First-principles data

| compound | space group | system | theory | volume [Å³/atom] | lab value |
|---|---|---|---|---|---|
| lautite (CuAsS) | Pnma | +2.25% biaxial strain in the (001) plane | MACE-MPA-0 (machine-learned potential) | 20.4 | unstrained CuAsS (Pnma): volume 19.37 Å³/atom (diffraction) |
| rutile TiO2 | - | +0.75% biaxial strain in the (001) plane | DFT (PBE) | 10.8 | unstrained TiO2 (P42/mnm): volume 10.39 Å³/atom (300 K, diffraction) |
| β-BeO | - | -1% biaxial strain in the (001) plane | PBEsol+D3 | 7.0 | unstrained BeO (P42/mnm): volume 6.97 Å³/atom (diffraction) |
| NbRu2Mo | P4mm | - | r2SCAN meta-GGA | 15.6 | - |